Simulation summary

formula  symmetry  theory  remark  result  observed
Li2BeF4  Fd-3m  r²SCAN  -  bulk modulus 87 GPa  -
BaMg₂Sn  Pnma, no. 62  r²SCAN  -  formation energy -0.32 eV per atom  -
Tl₄SnTe₃  I4/mcm, no. 140  r²SCAN+rVV10  -  volume 31.7 Å³ per atom  volume = 31.84 Å³/atom (diffraction)
Li₅AlS₄  Pnma, no. 62  r²SCAN  -  formation energy -1.45 eV per atom  -
magnesium scandium selenide spinel  -  G0W0@r²SCAN (with r²SCAN's spin-orbit coupling added)  -  theoretical least direct gap by G0W0 with spin-orbit coupling 2.66 eV; theoretical excess of the least direct gap over the band gap by G0W0 with spin-orbit coupling 0.00 eV  -
InGeSb  P3  r²SCAN+rVV10  the magnetic order is undecided  magnetic moment 0.01 μB per atom  -
Ti₃Mn  Fm3̄m, no. 225  r²SCAN  -  bulk modulus 90 GPa  -
NdTi₅Sb  R3m, no. 160  r²SCAN  4f moments left out  magnetic moment 0.03 μB per atom  -
Cu₂Hg₂SiSe₅  C2, no. 5  r²SCAN+rVV10  -  formation energy -0.31 eV per atom  -
aluminum azide  I4̄, no. 82  r²SCAN  -  density 1.19 g/cm³; energy above competing phases 659 meV/atom; cohesive energy 4.35 eV/atom  -
defect chalcopyrite CdGa2Se4  I-4  r²SCAN+rVV10  -  shear modulus 21 GPa; Young's modulus 55 GPa  -
InAlO₃  Pnma, no. 62  HSE  -  theoretical least direct gap 4.21 eV; density 6.47 g/cm³; energy above competing phases 60 meV/atom  -
PdTl6Te2  Fm-3m  r²SCAN+rVV10  -  theoretical band gap 0.00 eV  -
ThMn₂GaGe  I4mm, no. 107  r²SCAN  -  formation energy -0.52 eV per atom  -
(101̄4) scandium aluminate surface  R3c, no. 161  r²SCAN  -  surface energy 1.80 J/m²  -
LiSi₃BO₈  P1, no. 1  HSE  -  theoretical least direct gap 7.72 eV; density 2.53 g/cm³  -
TiMnSi  P-62m  r²SCAN  -  bulk modulus 124 GPa  -
YTiGe  Pnma  GGA-PBEsol  -  bulk modulus 96 GPa  -
TiMnP  P6̄2m, no. 189  r²SCAN  -  magnetic moment 0.00 μB per atom  -
Sc₂Zr₅O₁₀Se₂S  R3m, no. 160  HSE  -  theoretical least direct gap 2.18 eV; theoretical band gap with spin-orbit coupling 1.70 eV  -
Rb₃Li(O₂)₄  I4/mmm, no. 139  HSE  -  theoretical least direct gap 0.45 eV  -
Cu₂MnHfS₄  P2₁/c, no. 14  r²SCAN+rVV10  -  density 5.76 g/cm³; energy above competing phases 11 meV/atom; cohesive energy 4.87 eV/atom  -
LuCuO₃  P6₁22, no. 178  r²SCAN+U  -  density 8.02 g/cm³  -
Ba₃FeWN₅  Pmma, no. 51  r²SCAN  -  density 5.98 g/cm³; energy above competing phases 148 meV/atom; cohesive energy 5.06 eV/atom  -